DFT results

antiperovskite Ca3SnO [Pm-3m] / revPBE+D3(BJ) (remark: without LO-TO splitting) / ω_max(Γ) 309 cm^-1
Cr2Tl [I4/mmm], under biaxial strain of +1.5% in the (001) plane / PET-MAD-S 1.6 (machine-learned potential) (remark: without LO-TO splitting) / ω_max(Γ) 290 cm^-1
rock-salt potassium chloride / PBE (remark: without LO-TO splitting) / ω_max(Γ) 127 cm^-1 [observed: highest zone-centre phonon 145.4 cm⁻¹]
B2 LiMg [Pm-3m] / PBE (remark: without LO-TO splitting) / ω_max(Γ) 318 cm^-1
ordered CsCl0.5Br0.5 [P4/mmm], under biaxial strain of +3.6% in the (001) plane / PBE+D3(BJ) (remark: without LO-TO splitting) / ω_max(Γ) 113 cm^-1
Pt3Pd4NiSi8 [Pm] / MACE-MPA-0 (machine-learned potential) (remark: without LO-TO splitting) / ω_max(Γ) 379 cm^-1
NiZnIn2 [P-3m1] / PBEsol (remark: without LO-TO splitting) / ω_max(Γ) 269 cm^-1
B1 lanthanum arsenide, under biaxial strain of +1.5% in the (001) plane / SevenNet-l3i5 (machine-learned potential) (remark: without LO-TO splitting) / ω_max(Γ) 109 cm^-1
AgCuO [Cmme] / PET-OMAD-S (machine-learned potential) (remark: without LO-TO splitting) / ω_max(Γ) 679 cm^-1
ordered MoS1.5Te0.5 [P3m1], under uniaxial strain of -1.5% in the [0001] direction / PBE+D3(BJ) (remark: without LO-TO splitting) / ω_max(Γ) 452 cm^-1
MgZnO2 [R3m], -1.2% biaxial strain in the (0001) plane / r²SCAN (remark: without LO-TO splitting) / ω_max(Γ) 565 cm^-1
Li2AgAl [Fm-3m], on the lattice of Li2AgSn / PET-MAD-S 1.6 (machine-learned potential) (remark: without LO-TO splitting) / ω_max(Γ) 345 cm^-1
TiTa [Cmmm], under biaxial strain of +2% in the (001) plane / PBEsol (remark: without LO-TO splitting) / ω_max(Γ) 182 cm^-1
HfCoSi2 [Pmma] / SevenNet-l3i5 (machine-learned potential) (remark: without LO-TO splitting) / ω_max(Γ) 437 cm^-1
ScPO4 [I-4] / PBE (remark: without LO-TO splitting) / ω_max(Γ) 1057 cm^-1
Pt3CoGeSi3 [Pm] / PET-OMat-S (machine-learned potential) (remark: without LO-TO splitting) / ω_max(Γ) 429 cm^-1
In3Ga2As2Sb3 [R3m] / PET-OMAD-S (machine-learned potential) (remark: without LO-TO splitting) / ω_max(Γ) 238 cm^-1
selenium (Se) [P3_121], under biaxial strain of -2.4% in the (0001) plane / PBE+D3(BJ) (remark: without LO-TO splitting) / ω_max(Γ) 198 cm^-1 [observed: unstrained Se (trigonal selenium, P3121): highest zone-centre phonon 237 cm⁻¹ (single crystal, A1, Raman)]
ordered In0.4Ga0.6N [R3m] / SevenNet-l3i5+D3(BJ) (machine-learned potential) (remark: without LO-TO splitting) / ω_max(Γ) 662 cm^-1
LiNiGa [P-62m] / PET-OMat-S (machine-learned potential) (remark: without LO-TO splitting) / ω_max(Γ) 411 cm^-1
KLaTi2O6 [Amm2], uniaxial [001] strain of +2%, laterally clamped / PBE (remark: without LO-TO splitting) / ω_max(Γ) 697 cm^-1
Tl4Ga4Se6TeS [Amm2] / PET-MAD-S 1.6 (machine-learned potential) (remark: without LO-TO splitting) / ω_max(Γ) 324 cm^-1
HfO2, sheet / PBE (remark: without LO-TO splitting) / ω_max(Γ) 545 cm^-1
SnBi2Te4, sheet / LDA (remark: without LO-TO splitting) / ω_max(Γ) 148 cm^-1